r2SCAN meta-GGA gives the (11-20) surface of NbCoGe (P63mc) (4.0 Å film) a DOS near EF (about ±0.2 eV) of 0.621 states/eV per atom. GGA-PBEsol gives Br substituting for S (site 1 of 3) in Ag₃AsS₄ (Pmn2₁) (on 1 of 16 sublattice sites) a substitution energy of -0.14 eV. r2SCAN meta-GGA predicts that the titanium nickel germanide TiNiGe (P31m) has an a-axis length of 6.207 Å and a cell parameter along the c axis of 3.695 Å. GGA-PBEsol gives a neutral Ti monovacancy in Ti-Ta-Nb compound TiTa₂Nb₆ (C2/m) (cell size N_atoms = 36) a DOS near EF (about ±0.4 eV) of 1.354 states/eV per atom. r2SCAN meta-GGA predicts that Cl substituting for S in Y₆PtTe₃S₂ (C2/m) (on 1 of 8 sublattice sites) has a substitution energy of 1.41 eV. HSE06 hybrid DFT predicts that the Mn-Al compound MnAl₃ (Fmmm) has a DOS near EF (about ±0.4 eV) of 0.363 states/eV per atom, a DOS spin polarization near EF of -12.48 % and a largest local magnetic moment (spin contribution) of 4.009 μ_B. HSE06 hybrid DFT gives the (010) face of barium zinc antimonide BaZn₂Sb₂ (Pnma) (6.7 Å slab) a computed Eg of 1.13 eV. rVV10 gives neutral S on the Mo site (site 1 of 2) in Ta₂Mo₂S₃Se₅ (P3m1) (cell size N_atoms = 36) a DOS near EF (about ±0.4 eV) of 0.507 states/eV per atom. HSE06 hybrid DFT predicts that Cd₃O₂S (010) (Cc) (17.0 Å slab) has a surface energy of 0.52 J m-2. mTASK predicts that an atomically thin sheet of TaOI₂ (C2/m) (layer count 2) has a VBM depth below vacuum of 5.15 eV. r2SCAN meta-GGA predicts that a film with its surfaces parallel to the (101̄0) planes of Sc-Co-Al compound Sc₂Co₃Al (thickness ≈ 9 Å, indices referred to the ordered cell, Ir substituted for the outermost Co) has a DOS near EF (about ±0.2 eV) of 0.720 states/eV per atom, a DOS spin polarization near EF of -21.65 % and a largest local magnetic moment (spin contribution) of 1.536 μ_B. GGA-PBEsol gives the (101̄1) face of Ir-Rh compound Ir₄Rh (R3̄m) (4.7 Å slab) a surface energy of 3.14 J m-2. EAM (force field) predicts that the Ta-Ti-W-Mo compound Ta₂Ti₃WMo₁₀ (Pmmm) has a vt (polycrystal) of 3.081 km s⁻¹ and a Debye temperature derived from elastic moduli of 405.4 K. HSE06 hybrid DFT predicts that P substituting for S (site 3 of 4) in Ti₂Sn₂S₅Se₃ (Cm) (on 1 of 10 sublattice sites) (remark: doubtful: it includes the strain energy of another functional's geometry) has a substitution energy of 2.25 eV. vdW-DF-cx predicts that neutral H at an interstitial site in Pb₄Se₃Te (I4/mmm) (40-atom cell, μi = μi(pure element)) (remark: doubtful: it includes the strain energy of another functional's geometry) has a formation energy of 0.95 eV. HSE06 hybrid DFT gives a neutral Pt vacancy in YPt2Al (R-3m) (32-atom cell) a DOS near EF (about ±0.4 eV) of 0.400 states/eV per atom. HSE06 hybrid DFT predicts that the (110) face of Ti-Nb-In compound Ti₂NbIn (P4/mmm) (7.1 Å slab) has an E_vac − EF of 4.45 eV. r2SCAN meta-GGA gives RbIO₂F₂ (100) (Pca2₁) (4.2 Å slab) a surface energy of 0.18 J m-2. r2SCAN+D4 predicts that a neutral Au monovacancy (12-fold site) in Au-Ag-Al compound Au₄Ag₃Al (P4/mmm) (32-atom cell, μi = μi(pure element)) has a formation energy of 0.97 eV. HSE06 hybrid DFT predicts that a neutral Ni monovacancy in Ni-Au-In compound NiAu₂In (P4/mmm) (cell size N_atoms = 32) has a DOS near EF (about ±0.4 eV) of 0.335 states/eV per atom. PET-OMat-S (machine-learned potential) predicts that I substituting for Te (site 1 of 4) in Hf3S2Te4 (P3m1) (1 in 16) (remark: doubtful: it includes the strain energy of another functional's geometry) has a substitution energy of -0.19 eV. r2SCAN meta-GGA predicts that the Zr-W-Mo compound ZrW₄Mo₅ (P4/mmm) has a DOS near EF (about ±0.2 eV) of 0.514 states/eV per atom. DFT-LDA predicts that the platinum boride PtB (Fmmm) has an average volume per atom of 13.3 Å^3/atom. Experiment gives PtB (P63/mmc) a volume of 9.91 Å³/atom (diffraction). GGA-PBEsol predicts that the Mg-Y-Ag-Au compound Mg₂Y₂AgAu₃ (I4mm) has a DOS near EF (about ±0.4 eV) of 0.535 states/eV per atom, a shear modulus (VRH average) of 31.61 GPa, an E_VRH of 84.09 GPa, a maximum phonon frequency at Γ (simulation cell) of 233.1 cm^-1, a mixing energy relative to MgYAu₂ and MgYAg₂ in the P4/mmm structure of -6.803 meV atom⁻¹ and a VRH Poisson's ratio of 0.330. GGA-PBEsol gives the Mg-Y-Sc compound Mg₁₄YSc (P4/mmm) a bulk modulus B0 of 40 GPa. optB88-vdW predicts that the (001) face of barium silver iodide BaAgI₃ (C2/m) (20.3 Å slab) has an electron affinity χ of 2.85 eV. GGA-PBEsol gives the (0001) face of quartz (SiO₂) (P3₂21) (7.3 Å slab) a VBM depth below vacuum of 8.50 eV. In experiments on SiO2 (amorphous), the ionisation energy is 9.4 eV. DFT-LDA gives the plutonium platinum silicide PuPt₂Si₂ (P4/nmm) (remark: not the ground state; doubtful: it includes the strain energy of another functional's geometry) a ΔEf of -0.94 eV/atom. r2SCAN meta-GGA gives HCdOF (100) (Pmn2₁) (12.1 Å slab) a surface energy of 0.75 J m-2. r2SCAN meta-GGA gives La substituting for Ba (site 2 of 2) in barium nickel phosphide Ba₂NiP (R3m) (on 1 of 14 sublattice sites) a substitution energy of -0.43 eV. HSE06 hybrid DFT gives the gold indium tin antimonide Au₄In₂SnSb (I4/mmm) (remark: doubtful: it includes the strain energy of another functional's geometry) a ΔEf of -0.08 eV/atom. GGA-PBEsol gives Na substituting for K in a sheet of KOsOBr₄ (on 1 of 4 sublattice sites) (remark: doubtful) an E_vac − EF of 6.26 eV.